First-principles data

[PBEsol] AlMoSi (Fdd2), in the TaAlSi lattice: electrical resistivity at 300 K = 42.3 μΩ-cm
[PBEsol] BaSbY (P4/nmm), in the BaCaSb lattice (remark: doubtful): electrical resistivity at 300 K = 203.8 μΩ-cm
[r²SCAN] Al4Cu2Rh (Cmmm): electrical resistivity at 300 K = 7.9 μΩ-cm
[PBEsol] AgZn2Zr (Fm-3m): electrical resistivity at 300 K = 26.4 μΩ-cm
[PBEsol] YScTe (P4/nmm): electrical resistivity at 300 K = 39.5 μΩ-cm
[PBEsol] TiMoPtAl5 (Pmm2): electrical resistivity at 300 K = 65.9 μΩ-cm
[PBEsol] ZrAuZn (P63/mmc): electrical resistivity at 300 K = 23.2 μΩ-cm
[r²SCAN] AgGe2PdSr (I-4m2): electrical resistivity at 300 K = 19.6 μΩ-cm
[PBEsol] Al5Co4Ta (P4/mmm): electrical resistivity at 300 K = 11.2 μΩ-cm
[PBEsol] AgTaZn2 (P4mm), in the TaCuZn2 lattice: electrical resistivity at 300 K = 8.2 μΩ-cm
[r²SCAN] AsNi5Zr (P4/mmm), in the ZrPd5As lattice: electrical resistivity at 300 K = 73.6 μΩ-cm
[r²SCAN] HfV2 (I4/mmm): electrical resistivity at 300 K = 45.3 μΩ-cm; vs measured: HfV2 (Fd-3m): resistivity 70 μΩ cm (polycrystal, 293 K, four-probe)
[PBEsol] AgMg2Pt (P4/mmm): electrical resistivity at 300 K = 5.4 μΩ-cm
[r²SCAN] LaRuSn (P4/nmm): electrical resistivity at 300 K = 110.9 μΩ-cm
[PBEsol] NbMoAg2Al4 (P-4m2): electrical resistivity at 300 K = 49.2 μΩ-cm
[PBEsol] ScTiSnN (P63mc): electrical resistivity at 300 K = 17.8 μΩ-cm
[r²SCAN] Al3CuRh2W2 (P4mm): electrical resistivity at 300 K = 50.9 μΩ-cm
[r²SCAN] P2YZr (R-3m): electrical resistivity at 300 K = 21.8 μΩ-cm
[PBEsol] ScRh2Si2 (I4/mmm), on the lattice of ScCu2Si2: electrical resistivity at 300 K = 11.9 μΩ-cm
[r²SCAN] AuPdSn4 (P4/mmm): electrical resistivity at 300 K = 16.6 μΩ-cm
[PBEsol] NbCu2 (Immm), on the lattice of NbPd2: electrical resistivity at 300 K = 40.7 μΩ-cm
[r²SCAN] AgAlTi6 (P-6m2) (remark: doubtful): electrical resistivity at 300 K = 179.9 μΩ-cm
[PBEsol] CaGePdZn (R3m): electrical resistivity at 300 K = 37.9 μΩ-cm
[PBEsol] TaTiW2 (Imm2): electrical resistivity at 300 K = 13.6 μΩ-cm
[PBEsol] BaNiPt2 (R-3m): electrical resistivity at 300 K = 13.5 μΩ-cm
[r²SCAN] Mo3Cu2Al3 (P3m1), on the lattice of Ta3Cu2Al3: electrical resistivity at 300 K = 122.2 μΩ-cm
[PBEsol] Hf2MoN6Zr3 (P-62m): electrical resistivity at 300 K = 36.6 μΩ-cm
[PBEsol] PtY2Zn (Amm2): electrical resistivity at 300 K = 39.3 μΩ-cm
[r²SCAN] AgBa2Sr (P4/mmm): electrical resistivity at 300 K = 40.6 μΩ-cm
[PBEsol] AsS3Y4 (I4/mmm), in the Y4SbS3 lattice: electrical resistivity at 300 K = 26.3 μΩ-cm
[r²SCAN] Nb2W2MoC5 (P3m1): electrical resistivity at 300 K = 35.7 μΩ-cm
[r²SCAN] B8ScV3 (P6/mmm): electrical resistivity at 300 K = 12.3 μΩ-cm